First-principles data

Compound	Symmetry	System	Theory	Remark	Result	experimental value
TiBr2	C2/m	sheet, 3 layers	r2SCAN+rVV10+SOC	-	conduction band minimum below the vacuum level 4.2 eV	-
Sr₃P₂	P3̄m1, trigonal	neutral missing strontium atom (12-fold site), 30 atoms/cell	WC	doubtful: the moment doesn't fit the electron count, so bands are partly filled on this k-mesh	computed maximum gap around the Fermi energy 0.641 eV; computed HOMO-LUMO gap 0.000 eV	-
Cu2VS4	P-42m	sheet, 1 layer	rVV10	-	cleavage energy 0.4 J m⁻²	-
ZrHfN₂	C2/m, monoclinic	-	r2SCAN	-	E_f -2.0 eV atom⁻¹	-
NiMn₃Ba₄As₄N₂	P1, triclinic	-	PBEsol	doubtful	density of states N(E) averaged over approximately E_F ± 0.4 eV 0.505 states/eV per atom; spin polarization near the Fermi level 2.25 %; largest atomic spin magnetic moment 2.083 μ_B	-
Ba5Ta4O15	P-3m1	-	PBEsol	-	E_f -3.1 eV atom⁻¹	-
ScMoO2	R-3m	(11-20) surface, 9.1 Å film	PBEsol	doubtful: the cell isn't fully relaxed	surface energy σ 0.6 J m⁻²	-
Ni₂Y₇Te₂	Imm2, orthorhombic	-	PBEsol+DMFT	-	maximum PM-phase persistent d-shell moment 0.030 μ_B; maximum equal-time d-shell moment 1.034 μ_B; quasiparticle mass enhancement 1/Z 1.029	-
BiSO	I4/mmm, tetragonal	-	PBEsol	-	VRH shear modulus G 21.17 GPa; E_VRH 58.38 GPa; elastic modulus C11 147.1 GPa; elastic modulus C12 86.89 GPa; elastic modulus C13 39.54 GPa	-
IrCo2Al	P4/mmm	(110) surface, 9.2 Å film	LDA	-	net magnetic moment μ 0.4 Bohr magnetons per atom	-
BiYO₃	C2/c, monoclinic	zinc-for-bismuth substitution, 1 out of 8	PBEsol	-	total magnetic moment per cell 1 μ_B; largest atomic spin magnetic moment 0.246 μ_B	-
CuMg₅	-	(10-10) film, ~9 Å thick ({11-20} of the parent hexagonal lattice), outermost Mg replaced by In	sX-LDA	-	computed VBM–CBM gap 0.0 eV	-
ZnW8N9	R3m	close pair	N12	doubtful: it includes the strain energy of another functional's geometry	pairwise interaction energy ΔE_int (positive = repulsive) 0.354 eV	-
InAu	Cmcm, orthorhombic	(001)-oriented surface, 12.8 Å thick	r2SCAN	doubtful	density of states N(E) averaged over approximately E_F ± 0.2 eV 0.361 states/eV per atom	-
Ti3Pt2PdZnIn2	Amm2	neutral C interstitial, 27-atom cell	r2SCAN	-	maximum host-atom displacement 0.274 angstrom	-
CuNiIrS4	Imma	Nb substituting for Ir, 1 in 4	HSE06	-	substitution energy E_sub -1.2 eV	-
CoNbSi	P4/nmm, tetragonal	(001)-oriented surface, 6.2 Å thick	PBEsol	-	surface energy σ 2.6 J m⁻²	-
TaH₂	Fm3̄m, cubic	(111)-oriented surface, 5.2 Å thick	HSE06	-	density of states N(E) averaged over approximately E_F ± 0.2 eV 0.447 states/eV per atom	-
MgZnAg4Si2S8	Amm2	-	B1WC	-	median optical transition energy 7.205 eV	-
MoV₂	Fd3̄m, cubic	neutral missing molybdenum atom, 24 atoms/cell	rSCAN	-	density of states N(E) averaged over approximately E_F ± 0.4 eV 1.020 states/eV per atom	-
RuFe₄Si₇	Amm2, orthorhombic	dopants far apart	r2SCAN	-	density of states N(E) averaged over approximately E_F ± 0.4 eV 0.545 states/eV per atom; pairwise interaction energy ΔE_int (positive = repulsive) 0.487 eV	-
SnRh₂Mg₄Ge	P6̄m2, hexagonal	(112̄0)-oriented surface, 8.8 Å thick	HSE06	doubtful: it includes the strain energy of another functional's geometry	surface energy σ 1.1 J m⁻²	-
AlRuBa₂O₆	Fm3̄m, cubic	-	LDA	not the ground state; doubtful	volume 12 Å^3/atom	-
TaSe₂	R3̄m, rhombohedral	sheet, 3-layer	LDA+SOC	-	E_vac − E_F 5.0 eV	TaSe2 (P63/mmc): work function = 5.5 eV (film, 4 layers, in-situ ultraviolet photoemission)
Cs₂TeCl₄Br₂	I4/mmm, tetragonal	(100)-oriented surface, 3.8 Å thick	r2SCAN	-	computed minimum vertical band gap 3.003 eV	-
In₂AlAs₃	Cmc2₁, orthorhombic	-	HSE06	-	bulk modulus 64 GPa	-
AlAgO₂	I4̄2d, tetragonal	-	PBEsol	-	computed VBM–CBM gap 0.5 eV	AlAgO2 (β, cristobalite type): band gap = 2.95 eV
CaMg2Ti2O7	Imm2	neutral Ti vacancy, 24-atom cell, from the pure elements	HSE06	doubtful: it includes the strain energy of another functional's geometry	ΔE_f 15.5 eV	-
PtNiPdSi₂	Pmc2₁, orthorhombic	-	LDA	doubtful: it includes the strain energy of another functional's geometry	mixing enthalpy with respect to P4/mbm PdNi₂Si₂ and P4/mbm PdPt₂Si₂ 25.18 meV atom⁻¹	-
Mg14GaSn	P-6m2	neutral Ga-on-Mg antisite (next to 12 Mg), 32-atom cell, from the pure elements	PBEsol	-	ΔE_f -0.4 eV	-
Al₅InP₃As₃	P3m1, trigonal	neutral antisite phosphorus on the arsenic sublattice (site 1 of 3), 36-atom cell, chemical potentials of the pure elements	optB86b-vdW	doubtful: it includes the strain energy of another functional's geometry	ΔE_f -0.3 eV	-
SnNiHf₄	P4/mcc, tetragonal	(101)-oriented surface, 8.4 Å thick	r2SCAN	-	average nearest-neighbor distance ⟨d_NN⟩ 2.660 angstrom; film thickness measured between the outermost atomic centers 7.233 angstrom; shortest interatomic distance 2.503 angstrom	-